PBEsol predicts that LaPdAg2 (R3m, rhombohedral) (same cell size and shape as LaPdCu2) has a density of states within about 0.2 eV of the Fermi level of 0.455 states/eV per atom and a mean Fermi velocity of 5.195 10⁵ m/s.
optB86b-vdW predicts that NiCo5 (P2/m) has a density of states within about 0.2 eV of the Fermi level of 1.141 states/eV per atom, a spin polarisation near the Fermi level of -73.45 % and a largest spin moment on one atom of 1.637 μB.
HSE06 gives KInGe (P-6m2, hexagonal) a density of states within about 0.2 eV of the Fermi level of 0.030 states/eV per atom.
PBEsol gives Zr5TaAu2 (P-4m2) a density of states within about 0.2 eV of the Fermi level of 0.863 states/eV per atom, a shear modulus (Hill average) of 69.22 GPa, a Young's modulus (Hill average) of 179.0 GPa, an elastic constant C11 of 269.8 GPa, an elastic constant C12 of 75.73 GPa and an elastic constant C13 of 79.43 GPa.
LDA gives Au3SnSb2 (I4/mmm, tetragonal) a density of states within about 0.2 eV of the Fermi level of 0.423 states/eV per atom.
PBEsol predicts that RuGe (R-3m, rhombohedral) has a density of states within about 0.2 eV of the Fermi level of 1.218 states/eV per atom, a mean Fermi velocity of 2.804 10⁵ m/s, a Drude plasma energy (mean over directions) of 5.034 eV, a Drude plasma energy (in the basal plane) of 5.388 eV, a Drude plasma energy (along c) of 4.238 eV and a resistivity times mean free path, ρλ (mean over directions) of 7.008 10⁻¹⁶ Ω m².
optB86b-vdW gives MgTaPd6 (P4/mmm, tetragonal) a density of states within about 0.2 eV of the Fermi level of 0.454 states/eV per atom.
LDA+SOC predicts that L12 Fe3Ge ((001) plane strained biaxially by +0.8%) has a density of states within about 0.2 eV of the Fermi level of 0.952 states/eV per atom, a largest spin moment on one atom of 2.147 μB and a largest orbital moment on one atom, in size of 0.066 μB. Experiment gives unstrained Fe3Ge (Pm-3m) an ordered moment of 2.2 μB (for Fe, magnetization and Mossbauer spectroscopy).
r2SCAN+SOC gives SrMgPd2Zn2 (P-3m1, trigonal) a density of states within about 0.2 eV of the Fermi level of 0.404 states/eV per atom.
LDA gives GeSe2 (R-3m, rhombohedral) a density of states within about 0.2 eV of the Fermi level of 0.565 states/eV per atom and a mean Fermi velocity of 4.348 10⁵ m/s.
r2SCAN+rVV10 gives TiCr3 (Immm) a density of states within about 0.2 eV of the Fermi level of 0.809 states/eV per atom and a mean Fermi velocity of 3.473 10⁵ m/s.
OFR2 predicts that Mo2W5 (R-3m) (on the lattice of Ta2W5) has a density of states within about 0.2 eV of the Fermi level of 0.490 states/eV per atom.